DFT results

## Fe1 Ni3 S4 (space group P-43m)
r²SCAN results
net magnetic moment: 0.0 μB/atom

## Ba3 Bi2 O9 Te1 (space group P-3c1)
r²SCAN results
net magnetic moment: 0.0 μB/atom

## MAB phase Mn2AlB2 (space group Cmmm)
r²SCAN+rVV10 results
net magnetic moment: 0.0 μB/atom

## ordered CdTe₀.₇₅Se₀.₂₅ (space group Pmm2)
r²SCAN+rVV10 results
net magnetic moment: 0.0 μB/atom

## Ni7Ir (space group Fm-3m)
r²SCAN results
net magnetic moment: 0.8 μB/atom

## Hf3 Ni1 Si3 (space group C2/m)
r²SCAN results
net magnetic moment: 0.0 μB/atom

## La3 Ni6 Zn5 (space group Immm)
r²SCAN results
net magnetic moment: 0.0 μB/atom

## N6 Sc8 Zr1 (space group C2/m)
r²SCAN results
net magnetic moment: 0.0 μB/atom

## Au1 Ga1 K1 (space group Pnma)
r²SCAN results
net magnetic moment: 0.0 μB/atom

## Fe3Co3Si2 (space group R3m)
r²SCAN results
net magnetic moment: 1.4 μB/atom
measured: Fe1.5Co1.5Si (alloy, Fm-3m): saturation moment per atom = 1.405 μB (1.8 K, SQUID magnetometry)

## MnFe2Co3 (space group P4/mmm)
r²SCAN results
net magnetic moment: 2.3 μB/atom

## N2 Ti1 Zn1 (space group P3m1)
r²SCAN results
net magnetic moment: 0.0 μB/atom